Computed values

## In2Ga3AlP6 in P1, neutral indium-site vacancy (site 2 of 2), 24-atom supercell, elemental reference states
MACE-MPA-0 (machine-learned potential) results
formation enthalpy: 2.8 eV

## CsAgF3 in I4/mcm, barium atom occupying a cesium lattice site, on 1 of 6 sublattice sites
PBEsol results
substitution energy E_sub: -3.8 eV

## 2H-lead iodide in P-3m1, two-dimensional (2D) nanosheet, 1 monolayer
PBE0@PBE results
electron affinity χ: 3.3 eV

## boron phosphide (BP) in P6_3/mmc, two-dimensional (2D) nanosheet, 2 monolayers
r2SCAN results
theoretical Eg^dir: 0.597 eV
measured: BP (F-43m): smallest direct gap = 4.25 eV (film, photo- and electroreflectance)